Computed values

r2SCAN+U run on FeO(OH) (P2₁2₁2₁) finished: average volume per atom = 13.7 Å^3/atom [observed: FeO(OH) (Cmc21): volume = 9.31 Å³/atom (diffraction)]
r2SCAN+U run on CePr₂I₂Br₅ (I4/mmm) finished: average volume per atom = 32.7 Å^3/atom
PBE run on LiMgSn (P6̄m2) finished: average volume per atom = 23.4 Å^3/atom
r2SCAN run on Sr₂NiN₂ (I4/mmm) finished: average volume per atom = 18.1 Å^3/atom